DFT results

With LDA, we obtain for Sn2Cu5Te7 (C2) a calculated band gap of 0.00 eV.
With PBEsol, we obtain for Ga4CdMgO8 (F-43m) (+1% uniaxial strain along [110]) a calculated smallest direct gap of 2.246 eV.
Calculations on BiSbSeTe2 (Cm) (+2% biaxial strain in the (001) plane) with r²SCAN0 yield a calculated smallest direct gap of 1.201 eV.
With r2SCAN, we obtain for AuCu3-type In3Y (remark: doubtful) a density of states within about 0.2 eV of the Fermi level of 0.453 states/eV per atom and a mean Fermi velocity of 6.801 10⁵ m/s.
Calculations on Cr3Mo4TiN8 (P3m1) (at 6 GPa) with LAK yield a density of states within about 0.4 eV of the Fermi level of 0.516 states/eV per atom.
Calculations on Si2GeSn (P-4m2) (-1.5% biaxial strain in the (001) plane) with LDA yield an energy relative to the unstrained cell of 4.336 meV/atom and a mean in-plane stress, positive in tension of -1.959 GPa.
With PBEsol, we obtain for NbTa5N6 (P-6) a volume of 11.2 Å³ per atom.
With PBE, we obtain for ZnSnSSe (P4/mmm) (on the lattice of PbZnSSe) a density of states within about 0.2 eV of the Fermi level of 0.234 states/eV per atom and a mean Fermi velocity of 7.824 10⁵ m/s.
With LDA, we obtain for GaInSeTe (P-6m2) a bulk modulus of 32 GPa.
Calculations on AgPd6Fe (P4/mmm) with EAM (force field) yield a shear modulus (Hill average) of 48.49 GPa, a Young's modulus (Hill average) of 133.6 GPa, an elastic constant C11 of 221.4 GPa, an elastic constant C12 of 165.9 GPa, an elastic constant C13 of 162.0 GPa and an elastic constant C33 of 212.1 GPa.
Calculations on CdSnO2 (P4/mmm) with PBE yield a density of 7.196 g/cm³, a mean distance to the nearest neighbour of 2.462 Å, a lattice constant a of 3.511 Å, a lattice constant c of 4.924 Å and a mean distance from the Sn site to its 6 nearest neighbours of 2.476 Å.
Calculations on As2FeAlO6 (R3m) with PBEsol yield a calculated band gap of 0.64 eV.
With PBEsol, we obtain for Ta2Li16N8O (R-3) an energy of formation of -1.00 eV per atom.
Calculations on MoSnMn2O7 (Cm) with LDA yield a net moment of 0.91 μB per atom.
With PBEsol, we obtain for Al3GaIn2N6 (Cm) (+1.6% uniaxial strain along [010], other dimensions held) a mean electron mass of 0.18 electron masses.
Calculations on zircon VLuO4 (+4.5% uniaxial strain along [001], other dimensions held) with r2SCAN yield a hole mass (harmonic mean over directions) of 4.428 m_e, an energy relative to the unstrained cell of 23.04 meV/atom and a uniaxial stress, positive in tension of 11.98 GPa.
With PBE, we obtain for Nb2AsP (Imm2) (+1% uniaxial strain along [100]) (remark: doubtful) a density of states within about 0.2 eV of the Fermi level of 0.182 states/eV per atom.
Calculations on PbHfSr2O6 (Pmm2) with MACE-MPA-0 (machine-learned potential) yield a lowest optical phonon at the zone centre (negative if imaginary) of -46.32 cm⁻¹.
Calculations on galena (PbS) with GW (G0W0 from LDA) yield a calculated smallest direct gap of 0.871 eV. Experimentally, it has a smallest direct gap of 0.41 eV (rocksalt, 300 K).
With PBE, we obtain for rhombohedral AlBiO3 (R3c) a volume of 11.5 Å³ per atom.
With rigid-ion Morse (force field), we obtain for TiO2 (P3_221) a volume of 19.2 Å³ per atom. Experimentally, TiO2 (P42/mnm) has a volume of 10.41 Å³/atom (diffraction).
Calculations on WZrGe2 (Immm) with r2SCAN yield a density of states within about 0.2 eV of the Fermi level of 0.482 states/eV per atom and a mean Fermi velocity of 6.220 10⁵ m/s.
Calculations on Y2O2Te (I4/mmm) (+2% biaxial strain in the (001) plane) with PBEsol yield a lattice constant a of 3.967 Å, a lattice constant c of 12.14 Å, a density of 5.866 g/cm³, a mean distance to the nearest neighbour of 2.480 Å, a shortest distance from O to its first shell of neighbours of 2.240 Å and a longest distance from O to its first shell of neighbours of 2.240 Å.
Calculations on Cd4S2SeTe (P3m1) with MACE-MPA-0 (machine-learned potential) yield a shear modulus (Hill average) of 13.42 GPa, a Young's modulus (Hill average) of 36.28 GPa, an elastic constant C11 of 57.81 GPa, an elastic constant C12 of 33.13 GPa, an elastic constant C13 of 28.67 GPa and an elastic constant C33 of 71.62 GPa.
Calculations on NbGaRb4F12 (P-3m1) with PBEsol yield a mean electronic relative permittivity of 2.157.
With GFN1-xTB (tight binding), we obtain for 2H-SiC (P6_3mc) (-0.5% uniaxial strain along [11-20]) a calculated smallest direct gap of 4.191 eV. When unstrained SiC (cubic, F-43m) is measured, the smallest direct gap is 6.0 eV (300 K).
With PET-OMat-S (machine-learned potential), we obtain for La2ScAlO6 (P4/mmm) a lowest optical phonon at the zone centre (negative if imaginary) of -109.2 cm⁻¹.
With MACE-MPA-0 (machine-learned potential), we obtain for cubic perovskite ZrBaO3 (+4.5% biaxial strain in the (001) plane, other dimensions held) a lowest optical phonon at the zone centre (negative if imaginary) of -117.9 cm⁻¹.
With WC, we obtain for anatase HfO2 (I4_1/amd) (at 9 GPa) a volume of 13.2 Å³ per atom. Experimentally, HfO2 (P21/c) at ambient pressure has a volume of 11.53 Å³/atom (diffraction).
With PBE, we obtain for cubic TiBaO3 (Pm-3m) (-1% uniaxial strain along [001]) a volume of 13.0 Å³ per atom. In experiments on unstrained TiBaO3 (Pm-3m), the volume is 13.61 Å³/atom (diffraction).
Calculations on NiCoFe2 (Pmmm) (+1% biaxial strain in the (001) plane) with PET-OMat-S (machine-learned potential) yield a volume of 11.1 Å³ per atom.
Calculations on famatinite-type Cu3AsSe4 (+3% uniaxial strain along [100], other dimensions held) with r2SCAN yield a density of states within about 0.2 eV of the Fermi level of 0.293 states/eV per atom, an energy relative to the unstrained cell of 5.048 meV/atom and a uniaxial stress, positive in tension of 2.595 GPa.